[HSE03] FeSi-type ZrSb: calculated E_gap = 0.0 eV
[hybrid DFT (HSE06)] TiV2NbO8 (#10), at 2.5 GPa: calculated E_gap = 0.0 eV
[DD-RSH-CAM] gallium niobate (GaNbO4) (#65): calculated E_gap = 4.2 eV
[HISS] C7H6N2S8 (C2) (remark: doubtful: a missing or small moment may come from starting with too little spin, or none): calculated E_gap = 0.0 eV
[DFT (PBEsol)] YSc2SiC (#123): calculated E_gap = 0.0 eV
[hybrid DFT (HSE06)] Cd6S2SeTe3 (#8), +1% biaxial strain in the (001) plane: calculated E_gap = 1.3 eV
[DSH] xenon (Xe) (#229), at 1.5 GPa: calculated E_gap = 9.6 eV; vs experiment: Xe (Fm-3m) at ambient pressure: band gap 9.3 eV (exciton series limit in absorption and reflection)
[DFT (PBEsol)] Co4Pd4PtRu4 (#87): calculated E_gap = 0.0 eV
[optPBE-vdW] CsTcF6 (#166), +3% biaxial strain in the (0001) plane: calculated E_gap = 0.0 eV
[DFT (r2SCAN)] CdGePAs (#7): calculated E_gap = 0.7 eV
[rMS-RPBEl] Co8NiIr (P3m1): calculated E_gap = 0.0 eV
[r2SCANh] Sb2Ga3As5 (Imm2): calculated E_gap = 1.2 eV